Calculated properties

| Compound | Space group | Case | observed | Method | Remark | Cell volume per atom [Å^3/atom] |
|---|---|---|---|---|---|---|
| K5AgO2Se | P4/mmm | - | - | DFT-PBEsol | - | 27.8 |
| Pb5Cu4Y2 | #139 | - | - | DFT-PBEsol | - | 22.0 |
| Cu2Ni5Ru | #187 | under 10 GPa | - | DFT-PBEsol | - | 10.7 |
| Ta2TiMoSi4 | Pmm2 | -0.5% uniaxial strain along [010] | - | DFT-r2SCAN | - | 15.3 |
| cobalt disilicide (CoSi2) | #58 | - | CoSi2 (Fm-3m): volume = 12.87 Å³/atom (diffraction) | N12 | doubtful: it relaxed to a cell whose proportions differ from the given one's by over 8% | 12.4 |
| WSi8 | #139 | - | - | DFT-r2SCAN | - | 13.6 |
| copper(I) dicyanamide (CuC2N3) | #62 | -2% (001) biaxial strain | - | DFT-HSE06 | doubtful: it relaxed to a cell whose proportions differ from the given one's by over 8% | 17.1 |
| chrome carbide (Cr3C2) | #127 | +0.5% (110) biaxial strain | unstrained Cr3C2 (Pnma): volume = 9.02 Å³/atom (diffraction) | DFT-PBEsol | - | 8.3 |